We ran PBE on titanium trihydride (space group #225) and found that its volume is 5.6 Å³ per atom. When Cu3TiO4 (space group #58) is calculated with r2SCAN, the calculated density is 5.37 g/cc and the atomisation energy per atom is 5.06 eV atom⁻¹. We ran r2SCAN on BaPb2Bi (space group R-3m) and found that its magnetic moment per atom is 0.00 Bohr magnetons per atom. We ran HSE06 on CaH(BH4) (space group #146) and found that its calculated VBM–CBM gap is 4.38 eV. When Fe2TiAl (space group #225) is calculated with PBE, the calculated VBM–CBM gap is 0.00 eV. We ran r2SCAN on TiV2Ni4Pd3 (space group #8) and found that its magnetic moment per atom is 0.00 Bohr magnetons per atom. We ran r2SCAN on MgCd (space group #166) and found that its volume is 21.7 Å³ per atom. Experimentally, MgCd (Pmma) has a volume of 21.31 Å³/atom (diffraction). We ran r2SCAN on Na3Y3C2Cl4 (space group #164) and found that its volume is 19.9 Å³ per atom. We ran r2SCAN on MoPt (space group P4/mmm) and found that its ΔEf is -0.28 eV atom⁻¹. We ran r²SCAN+rVV10 on LaCuCl4 (space group #88) and found that its ΔEf is -2.09 eV atom⁻¹. When TiFeCo2P2 (space group #122) is calculated with r2SCAN, the maximum atomic magnetic moment μ_max is 3.06 μB, the spontaneous magnetization is 0.60 T, the magnitude of the spin polarization at the Fermi level is 100 % and the lowest energy among non-FM spin configurations, referenced to FM is 111 meV per magnetic atom. We ran r2SCAN on Mn3TiTe4 (space group #164) and found that its maximum atomic magnetic moment μ_max is 4.43 μB, its spontaneous magnetization is 0.00 T and its lowest energy among non-FM spin configurations, referenced to FM is -117.1 meV per magnetic atom. When RbAlMoI7 (space group #36) (transition: Néel) is calculated with r²SCAN+rVV10 fit to orders, the molecular-field Néel point (fit to ordered spin states) is 843 K, the paramagnetic Curie temperature θp by total-energy mapping of magnetic orders is -940 K, the magnon bandwidth from energy mapping is 182 meV and the magnon speed from a fit to the energies of magnetic configurations is 91.8 km s⁻¹. We ran r2SCAN on Mn2Rh4GaSb (space group #123) and found that its magnetic moment per atom is 1.26 Bohr magnetons per atom. We ran r²SCAN+U on V3Tc2F15 (space group Cc) and found that its magnetic moment per atom is 0.10 Bohr magnetons per atom. When KFeTeO6 (space group #149) is calculated with r²SCAN+rVV10, the calculated density is 4.10 g/cc, the decomposition energy (negative if stable) is -8 meV/atom and the atomisation energy per atom is 4.21 eV atom⁻¹. We ran HSE06 on NaLi5(CO3)3 (space group P31) and found that its calculated VBM–CBM gap is 6.67 eV. When PbGeS3 (space group #14) is calculated with r²SCAN+rVV10, the ΔEf is -0.55 eV atom⁻¹. When NbVSi (space group #62) is calculated with r2SCAN, the calculated density is 6.50 g/cc, the atomisation energy per atom is 5.97 eV atom⁻¹ and the N(EF) is 0.383 per eV per atom. We ran r²SCAN+U on MnFeO4 (space group #63) and found that its magnetic moment per atom is 0.50 Bohr magnetons per atom. We ran r²SCAN+U on BiCoO3 (space group Pcca) and found that its maximum atomic magnetic moment μ_max is 2.80 μB, its spontaneous magnetization is 0.00 T and its lowest energy among non-FM spin configurations, referenced to FM is -141 meV per magnetic atom. When BiCoO3 (tetragonal, P4mm) is measured, the ordered moment is 2.93 μB (for Co, 300 K). We ran PBE on ReMn5H3 (space group #157) and found that its calculated density is 10.29 g/cc, its decomposition energy (negative if stable) is 26 meV/atom, its atomisation energy per atom is 3.81 eV atom⁻¹ and its N(EF) is 0.71 per eV per atom. We ran PBE on KAu2Tl (space group #225) and found that its calculated density is 9.53 g/cc, its decomposition energy (negative if stable) is 161 meV/atom, its atomisation energy per atom is 2.32 eV atom⁻¹ and its N(EF) is 0.14 per eV per atom. We ran r²SCAN+U on CoThI6 (space group #163) (remark: the magnetic order is undecided) and found that its magnetic moment per atom is 0.00 Bohr magnetons per atom.